Q: What does DFT-LDA give for NiZnInBi in P3m1?
A: The mean atomic volume is 19.3 A^3/atom.

Experiment gives unstrained Sb2Te3 (R-3m) a volume of 31.24 Å³/atom (diffraction).
Task: estimate the PET-MAD-S 1.6+D3(BJ) (machine-learned potential) result for Sb2Te3 (antimony(III) telluride) in R-3m, #166 (+3% (0001) biaxial strain).
Answer: mean atomic volume 33.5 A^3/atom

Q: What does PET-OMAD-S (machine-learned potential) give for MgZnP2C2 in Pmm2, #25?
A: The mean atomic volume is 16.5 A^3/atom.

Q: What does DFT-LDA give for InAlO3 in P6_3/mmc, #194 (under 4.5 GPa)?
A: The mean atomic volume is 10.5 A^3/atom.

Task: estimate the DFT (PBE) result for SnZrSi2O8 in I-4m2, #119.
Answer: mean atomic volume 11.3 A^3/atom

Task: estimate the r2SCAN meta-GGA result for GeBiSbSe4 in I-4m2, #119.
Answer: mean atomic volume 27.0 A^3/atom

Q: What does PBE+D3(BJ) give for CaCdZn6S8 in P-42m, #111?
A: The mean atomic volume is 21.7 A^3/atom.

Q: What does DFT-LDA give for Sc2MnS4Cl2 in I4/mmm?
A: The mean atomic volume is 26.4 A^3/atom.